First-principles data

- Ti4NbC3N2 [C2/m, No. 12]: r2SCAN meta-GGA net magnetization 0.00 μ_B/atom
- TiV2O7 [C2/c, No. 15]: r²SCAN+U bulk modulus B0 153 GPa
- GaGe2Si4As [R3m, No. 160]: r2SCAN meta-GGA Debye sound velocity 4.33 km/s, max. P-wave velocity VP over all directions 6.89 km/s, lowest elastic wave velocity along any direction 3.41 km/s, polycrystalline acoustic impedance 25.3 MRayl, Cahill's glass limit of the phonon thermal conductivity at 300 K 0.91 W m-1 K-1
- Ni3GaB [Pm-3m, No. 221]: r2SCAN meta-GGA bulk modulus B0 191 GPa
- Ga5As3S3 [Pmm2, No. 25]: r²SCANh net magnetization 0.00 μ_B/atom
- Ga3AlN4 [Pmn21, No. 31], temperature: 300: Boltzmann equation in PET-MAD, on a structure that the potential relaxed and DFT didn't MLIP-BTE ⟨κ_lat⟩ at 300 K 122.56 W m-1 K-1, highest principal lattice thermal conductivity at 300 K from the Peierls–Boltzmann equation with a machine-learned force field 126.99 W m-1 K-1, MLIP-BTE phonon thermal conductivity at 300 K, minimised over all directions 117.81 W m-1 K-1, ratio of largest to smallest principal lattice thermal conductivity at 300 K from the phonon Boltzmann equation with a machine-learnt potential 1.08, average isotopically pure lattice thermal conductivity at 300 K (BTE, machine-learning potential) 130.67 W m-1 K-1, phonon ⟨Γ/ω⟩ at 300 K (MLIP, BTE) 0.34 %
- MAB phase Mo2AlB2 [Cmmm, No. 65]: r²SCAN+rVV10 bulk modulus B0 255 GPa
- Cs2WOF6 [Cm, No. 8], (010)-oriented surface: r2SCAN meta-GGA surface energy σ 0.33 J/m^2
- Re2C [R3m, No. 160]: vdW-DF-cx ρ 18.44 g/cm^3, energy relative to the most stable decomposition products 125 meV atom⁻¹, DOS at the Fermi level 0.37 per eV per atom
- Ni5MnTi2O12 [R3, No. 146]: r²SCANh largest site-resolved magnetic moment 2.53 Bohr magnetons, volume magnetization μ0M 0.00 T, lowest energy among non-FM spin configurations, referenced to FM -32 meV per magnetic atom
- P2O5 [Fdd2]: r2SCAN meta-GGA atomic volume 12.7 Å^3/atom; vs measured: volume 12.45 Å³/atom (diffraction)
- CaV2O6 [C2/m]: DD-r²SCANH bandgap difference (lowest direct − fundamental, DD-r2SCANH) 0.09 eV
- Mo2GeAs [P-6m2, No. 187], (10-13)-oriented surface: r2SCAN meta-GGA surface energy σ 1.87 J/m^2
- PbBi2Te2Se2 [R-3m]: r²SCAN+rVV10 ρ 7.73 g/cm^3, energy relative to the most stable decomposition products -2 meV atom⁻¹, E_coh 3.10 eV per atom
- Sc3S4 [I4/mmm, No. 139]: r²SCAN+rVV10 net magnetization 0.00 μ_B/atom
- Li2Zr3Pt2AuIn3 [I-4m2, No. 119]: HSEsol theoretical band gap 1.13 eV
- Cd2GaF7 [Pnma, No. 62]: r2SCAN meta-GGA theoretical Eg^dir 4.41 eV
- AgGaSnSiP4 [Pc, No. 7], temperature: 300, grain: 50: Boltzmann equation in r²SCAN direction-averaged lattice contribution to the thermal conductivity at 300 K from Boltzmann transport theory at the r2SCAN level 12.39 W m-1 K-1, worst-direction phonon thermal conductivity kph at 300 K (Boltzmann transport, r2SCAN) 11.79 W m-1 K-1, max-to-min anisotropy ratio of the phonon thermal conductivity at 300 K from r²SCAN BTE calculations 1.11, average phonon linewidth-to-frequency ratio at 300 K from the Boltzmann transport equation with r2SCAN 0.92 %, wave-like tunneling fraction of the lattice thermal conductivity at 300 K from the Boltzmann transport equation with r2SCAN 0.61 %, average lattice thermal conductivity at 300 K for a grain size of 50 nm (r2SCAN) 2.4 W m-1 K-1
- W2SiSe4S2 [P-3m1, No. 164]: r²SCAN+rVV10 atomic volume 19.8 Å^3/atom
- K3Nd4InTe8 [R-3m, No. 166], temperature: 300: r²SCAN+rVV10 phonon thermal conductivity along the c axis at 300 K from r2SCAN Boltzmann transport calculations 1.01 W m-1 K-1
- Lu3ZrN4 [P63/mmc]: r2SCAN meta-GGA formation enthalpy -2.01 eV per atom
- Cs2HgZn2SiTe6 [C2/c, No. 15], (001)-oriented surface: r²SCAN+rVV10 surface energy σ 0.23 J/m^2
- Er2PdH6 [I4/mmm, No. 139]: r2SCAN meta-GGA (remark: 4f moments left out) net magnetization 0.00 μ_B/atom
- rock-salt magnesium telluride: HSEsol (remark: without LO-TO splitting) top zone-centre optical mode 152 1/cm; vs measured: MgTe (phase not stated): zone-centre TO phonon 235 cm⁻¹ (300 K, Raman spectroscopy)
- Al9O12(NO2)F2 [P-1, No. 2]: r²SCAN+rVV10 ρ 3.54 g/cm^3, energy relative to the most stable decomposition products 50 meV atom⁻¹, E_coh 6.15 eV per atom
- Cd9Ga4Te11 [Pmm2, No. 25]: r²SCAN+rVV10 with independent particles and HSE06's gap, where absorption reaches 1 per μm photon energy at which the absorption coefficient reaches 1 μm⁻¹ 0.82 eV
- BiSb2As [R3m, No. 160]: r²SCAN+rVV10 ωp,a 1.75 eV, b-axis plasma frequency 1.75 eV, ωp,c 1.64 eV, largest principal plasma frequency 1.75 eV
- LiCuO2 [C2/m, No. 12]: HSE06 hybrid DFT position of the strongest Raman peak (HSE06) 653 1/cm, absolute Raman efficiency of the dominant line above 50 cm⁻¹ at the HSE06 level 2228.6 10⁻⁹ per cm and steradian, HSE06 Raman efficiency summed over all non-longitudinal modes above 50 cm⁻¹ 3342.4 10⁻⁹ per cm and steradian, integrated intensity of the strongest Raman mode normalized to the total spectral area, calculated with HSE06 67 %, ω_max(Γ) in HSE06 without LO-TO splitting 696 1/cm
- Al3Ge2Sb3 [R3m, No. 160], temperature: 300: Boltzmann equation in PET-MAD, on a structure that the potential relaxed and DFT didn't MLIP-BTE ⟨κ_lat⟩ at 300 K 26.45 W m-1 K-1, highest principal lattice thermal conductivity at 300 K from the Peierls–Boltzmann equation with a machine-learned force field 27.33 W m-1 K-1, MLIP-BTE phonon thermal conductivity at 300 K, minimised over all directions 24.69 W m-1 K-1, ratio of largest to smallest principal lattice thermal conductivity at 300 K from the phonon Boltzmann equation with a machine-learnt potential 1.11, average isotopically pure lattice thermal conductivity at 300 K (BTE, machine-learning potential) 27.47 W m-1 K-1, phonon ⟨Γ/ω⟩ at 300 K (MLIP, BTE) 0.35 %
- KLiC2 [Pnma], (101) surface: r²SCAN+rVV10 surface energy σ 0.51 J/m^2
- RbBa3Ca12Nb16O48 [Pmmm, No. 47]: r2SCAN meta-GGA polarization contrast in reflectance at 633 nm 1 points, redness minus yellowness (a* − b*) 46
- Cs2Se2S [Pmn21, No. 31]: r2SCAN meta-GGA formation enthalpy -0.99 eV per atom